Q: What does r2SCAN meta-GGA give for Ag1 Rb1 S2 Te1 Zr1 (space group P21/m, monoclinic)?
A: The mean atomic volume is 26.9 Å3/atom.

Task: estimate the r2SCAN meta-GGA result for Ba4 He1 O10 Sc4 (space group P4/mmm, tetragonal).
Answer: mass density 5.21 g cm⁻³ and E_coh per atom 5.97 eV atom⁻¹

When Li3AsO4 (Pmn21) is measured, the density is 3.07 g/cm³ (orthorhombic, 288 K).
Task: estimate the r2SCAN+rVV10 result for low-temperature Li3AsO4.
Answer: mass density 3.24 g cm⁻³, decomposition energy (negative if stable) -146 meV/atom and E_coh per atom 4.53 eV atom⁻¹

Q: What does r2SCAN+rVV10 give for the (011) surface of Al3 Cu1 N5 P1 (space group C2221, orthorhombic)?
A: The surface energy σ is 2.54 J/m2.

Task: estimate the r2SCAN+rVV10 result for K1 Te2 W1 (space group P-1, triclinic).
Answer: net spin moment 0.00 μB/atom

Task: estimate the r2SCAN meta-GGA result for the (10-1) surface of Hf6N5 (space group C2/m).
Answer: E_vac − EF 2.70 eV

Q: What does r2SCAN meta-GGA give for SrZrAsN (space group P4/nmm)?
A: The mass density is 4.93 g cm⁻³, the E_coh per atom is 5.33 eV atom⁻¹ and the DOS at EF is 0.037 per eV per atom.

Task: estimate the r2SCAN meta-GGA result for Ge1 S16 Zn15 (space group I-43m, cubic).
Answer: ΔHf -0.90 eV atom⁻¹

Task: estimate the r2SCAN meta-GGA result for Sc3PbB5 (space group P-6m2).
Answer: mass density 5.77 g cm⁻³, E_coh per atom 5.85 eV atom⁻¹ and DOS at EF 0.36 per eV per atom

Q: What does r2SCAN meta-GGA give for Ni3BeSi2 (space group P212121)?
A: The ΔHf is -0.52 eV atom⁻¹.

Task: estimate the r2SCAN meta-GGA result for Bi2 Ge5 Lu4 Mg5 O24 (space group I-42d, tetragonal).
Answer: mass density 6.99 g cm⁻³ and E_coh per atom 5.56 eV atom⁻¹

Q: What does r2SCAN meta-GGA give for Mo3Ni20B6 (space group Imm2)?
A: The net spin moment is 0.00 μB/atom.

Q: What does r2SCAN+rVV10 give for In1 P1 S4 (space group I-4, tetragonal)?
A: The ΔHf is -0.49 eV atom⁻¹.

Q: What does r2SCAN meta-GGA give for Ba2 Hg5 In1 (space group Pmmn, orthorhombic)?
A: The ΔHf is -0.49 eV atom⁻¹.

Task: estimate the r2SCAN+rVV10 result for wurtzite-derived Mg2SbN3.
Answer: mass density 4.38 g cm⁻³, decomposition energy (negative if stable) 28 meV/atom and E_coh per atom 4.05 eV atom⁻¹

Q: What does evGW0 from r2SCAN give for alpha-Li2O?
A: The minimum direct band gap (evGW0) is 9.11 eV.

Q: What does r2SCAN meta-GGA give for InZrN2 (space group R-3m)?
A: The mean atomic volume is 12.6 Å3/atom.

Experimentally, Cu2WS4 (I-42m) has a band gap of 2.1 eV (powder, diffuse reflectance).
Task: estimate the HSE06 hybrid DFT result for I-Cu2WS4.
Answer: calculated VBM–CBM gap 2.47 eV

Q: What does r2SCAN+rVV10 give for H3 I1 Li2 O6 (space group P63, hexagonal)?
A: The shear modulus is 24 GPa and the Young's modulus (Y) is 62 GPa.

Q: What does r2SCAN+rVV10 give for Li2H4TeO6 (space group C2/m)?
A: The net spin moment is 0.00 μB/atom.

Task: estimate the r2SCAN meta-GGA result for Mg2 Sc1 Si2 (space group P4/mbm, tetragonal).
Answer: calculated VBM–CBM gap 0.00 eV

Task: estimate the r2SCAN+rVV10 result for the (100) surface of Ca1 Cl4 Mg1 (space group P2/m, monoclinic).
Answer: surface energy σ 0.42 J/m2

Task: estimate the r2SCAN meta-GGA result for the (212) surface of Cu2 Ge1 Ni2 Zn3 (space group Pmmn, orthorhombic) (remark: on (212), next to Cu, Ni and Zn).
Answer: DFT-r2SCAN energy of side-by-side H2 dissociation products -0.81 eV

Task: estimate the r2SCAN meta-GGA result for Cu1 P1 S1 (space group Pnma, orthorhombic).
Answer: mass density 4.05 g cm⁻³, decomposition energy (negative if stable) 3 meV/atom and E_coh per atom 3.71 eV atom⁻¹